ilmenite-type NaNbO₃ (R3̄) by DFT (PBEsol) -> static permittivity 14.5 [lab value: NaNbO3 (perovskite, Pbcm): static permittivity = 350]
rock salt InSe (Fm3̄m), ε_[001] = +1%, uniaxial by hybrid DFT (HSE06) -> volume 25.2 Å³ per atom
Ni₂Ga₂Sn (P3̄m1) by r2SCAN-L -> density of states within about 0.2 eV of the Fermi level 0.257 states/eV per atom
PbSe (P63mc) by hybrid DFT (HSE06) (remark: doubtful: it includes the strain energy of another functional's geometry) -> energy of formation -0.40 eV per atom [lab value: PbSe (Fm-3m): formation enthalpy = -99.26 kJ/mol (powder, oxide-melt solution calorimetry)]
Zr₃Ti₂NbN₆ (P3m1) by hybrid DFT (HSE06) -> density of states within about 0.4 eV of the Fermi level 0.320 states/eV per atom
CdRh₂ (Fd3̄m) by hybrid DFT (HSE06) -> energy of formation -0.03 eV per atom
Pb3CGe2 (I-4m2) by r2SCAN+rVV10+SOC -> energy of formation 0.78 eV per atom
zinc blende AlP, ε_[111] = +2.4%, uniaxial by DFT (r2SCAN) -> volume 20.9 Å³ per atom
Cs₂SeI₄ (I4/mmm), (001) biaxial strain, ε = +3% by r2SCAN+D4 -> calculated smallest direct gap 1.837 eV
ordered Sc₂P₀.₅As₀.₅Bi (P2/m) by SevenNet-0 (machine-learned potential) -> lowest optical phonon at the zone centre (negative if imaginary) 38.14 cm⁻¹
cubic KTaO₃, initial space group: Pm-3m by DFT (r2SCAN) (remark: without LO-TO splitting) -> top optical phonon 534 cm⁻¹ [lab value: highest zone-centre phonon = 838 cm⁻¹ (cubic perovskite, 232 K, infrared reflectance)]
SnGe₄C (I4̄m2) by hybrid DFT (HSE06) (remark: doubtful: the average over energy may be far from the value at the Fermi level itself, and can even change the other way) -> density of states within about 0.2 eV of the Fermi level 0.080 states/eV per atom
Sn₃Si₄Ge₇ (R3m) by hybrid DFT (HSE06) (remark: doubtful) -> calculated band gap 0.23 eV
Na₂AgCl₃ (Immm), (001) biaxial strain, ε = -2% by PBEsol+D3(BJ) -> energy relative to the unstrained cell 3.274 meV/atom, mean in-plane stress, positive in tension -1.222 GPa
SrCa₂As₂ (P3̄m1), (0001) biaxial strain, ε = -1.2% by mBEEF -> energy relative to the unstrained cell 2.561 meV/atom, mean in-plane stress, positive in tension -0.951 GPa
Y₂InSi (Amm2) by DFT (r2SCAN) -> electron-phonon coupling constant λ 0.331, electrons' mean free path at 300 K 5.589 nm